Computed values

Mo<sub>3</sub>CrC<sub>2</sub>N<sub>2</sub> (P-6m2) by DFT (PBEsol) -> lowest optical phonon at the zone centre (negative if imaginary) 141.8 cm⁻¹
Al<sub>2</sub>Ga (I4/mmm), (001) slab, 17.6-Å-thick slab by SCAN -> work function 4.31 eV
Al<sub>2</sub>Ga<sub>2</sub>SbPAs<sub>2</sub> (Fmm2) by r2SCAN meta-GGA -> calculated widest gap near the Fermi level 1.131 eV, calculated gap between filled and empty levels 1.131 eV
In2AlGa3N6 (Cm) by PET-OMat-S+D3(BJ) (machine-learned potential) -> bulk modulus 159 GPa
ordered Sc<sub>0.8</sub>Al<sub>0.2</sub>N (C2/m) by r2SCAN meta-GGA -> lowest optical phonon at the zone centre (negative if imaginary) 198.0 cm⁻¹
rutile-type ZrO<sub>2</sub>, (001) slab, 6.5-Å-thick slab by r2SCAN meta-GGA -> calculated smallest direct gap 4.583 eV; vs lab value: bulk ZrO2 (monoclinic, P21/c): smallest direct gap = 5.3 eV (electron energy loss spectroscopy)
L12 Fe<sub>3</sub>Ge by DFT (PBEsol) -> net moment 1.59 μB/atom; vs lab value: saturation moment per atom = 1.65 μB (cubic L1_2 (ε1), 0 K)
Ni<sub>2</sub>B (I4/mcm), (100) slab, 9.9-Å-thick slab by MACE-MPA-0 (machine-learned potential) -> surface energy 3.37 J/m2
BiSb3 (R3m) by DFT (PBEsol) -> lattice constant a 4.369 Å, lattice constant c 22.60 Å
InAlN2 (I-42d), (110) surface, 10.0 Å film by r2SCAN meta-GGA (remark: doubtful: it includes the strain energy of another functional's geometry) -> surface energy 2.00 J/m2
AgZr<sub>5</sub>Sb<sub>3</sub> (P6<sub>3</sub>/mcm) by DFT (PBEsol) -> density of states within about 0.4 eV of the Fermi level 0.658 states/eV per atom
NbYN<sub>2</sub>S (P-6m2), (11-20) slab, 5.5-Å-thick slab by DFT (PBEsol) -> mean distance to the nearest neighbour 2.101 Å, distance between the film's outermost nuclei 6.248 Å, shortest distance between two atoms 1.847 Å
Sb<sub>2</sub>Te<sub>3</sub> (Immm), (010) slab, 9.4-Å-thick slab by DFT (PBEsol) -> mean distance to the nearest neighbour 2.983 Å, distance between the film's outermost nuclei 6.067 Å, shortest distance between two atoms 2.929 Å
Pb<sub>3</sub>Se<sub>2</sub>Te (P2<sub>1</sub>/m), (010) slab, 4.4-Å-thick slab by DFT (PBE) -> calculated band gap 1.42 eV
cubic spinel Ga<sub>2</sub>ZnO<sub>4</sub> by HSE06@PBE -> calculated widest gap near the Fermi level 3.976 eV, calculated gap between filled and empty levels 3.976 eV
AlInNSb (R3m), neutral N vacancy (V<sub>N</sub>), supercell of 28 atoms by DFT-LDA -> largest shift of a host atom 1.025 Å
NbVO<sub>5</sub> (Pmc2<sub>1</sub>) by DFT (PBE) -> mean electron mass 1.16 m_e
thenardite (Na<sub>2</sub>SO<sub>4</sub>) by r2SCAN meta-GGA -> mean electronic relative permittivity 2.190, long-wavelength refractive index (mean over directions) 1.480; vs lab value: refractive index = 1.477 (thenardite, at 589 nm)
ZrSSe (P-3m1), atomically thin sheet, 4L by HSE06 hybrid DFT -> ionization energy 6.20 eV
SnPb3Se2Te2 (C2/m) by DFT (PBEsol) -> shortest distance between two atoms 3.012 Å
ThGeO4 (I41/amd) by r²SCAN+D3(BJ) -> energy of formation -3.04 eV/atom
fcc Cu, (110) slab, 7.5-Å-thick slab by DFT (PBE) (remark: doubtful: it includes the strain energy of another functional's geometry) -> surface energy 1.52 J/m2; vs lab value: Cu (Fm-3m): mean surface energy = 1.72 J/m² (solid at melting point)
Co (Fm-3m), Sn on a lattice site (Sn<sub>Co</sub>), 1-in-27 replacement by SevenNet-l3i5 (machine-learned potential) -> substitution energy 0.50 eV
ordered Zr<sub>0.5</sub>Ti<sub>0.5</sub>Si (Pmn2<sub>1</sub>), (100) slab, 5.5-Å-thick slab by DFT-LDA -> work function 4.12 eV
Pt<sub>2</sub>Si (I4/mmm), (100) slab, 9.8-Å-thick slab by DFT (PBEsol) -> mean distance to the nearest neighbour 2.437 Å, distance between the film's outermost nuclei 7.998 Å, shortest distance between two atoms 2.405 Å
ordered Ga<sub>0.5</sub>Al<sub>0.5</sub>P (P3m1), Hg on the Al site (Hg<sub>Al</sub>), 1-in-9 replacement by DFT (PBEsol) -> lattice constant a 3.849 Å, lattice constant c 6.380 Å, mean distance from the doped site to its 4 nearest neighbours 2.492 Å, change in volume per atom 0.889 %
RuCoAl (I4mm), (100) surface, 5.7 Å film by DFT (PBEsol) -> spin polarisation near the Fermi level -15.29 %, largest spin moment on one atom 1.116 μB
GeSe, atomically thin sheet by r2SCAN meta-GGA -> hole mass (harmonic mean over directions) 0.182 m_e
Pt<sub>2</sub>HfSe<sub>6</sub> (C2/m) by PBE+D3(BJ) -> energy of formation -0.64 eV/atom
bcc Fe (Im-3m), (111) slab, 5.6-Å-thick slab by DFT-LDA -> net moment 2.19 μB/atom
Y<sub>2</sub>Si<sub>3</sub>N<sub>4</sub>O<sub>3</sub> melilite, (100) slab, 11.5-Å-thick slab by DFT (PBEsol) -> ionization energy 4.61 eV
ordered Ga<sub>0.4</sub>In<sub>0.6</sub>As (R3m), (11-20) slab, 4.2-Å-thick slab by PET-OMat-S+D3(BJ) (machine-learned potential) -> surface energy 0.58 J/m2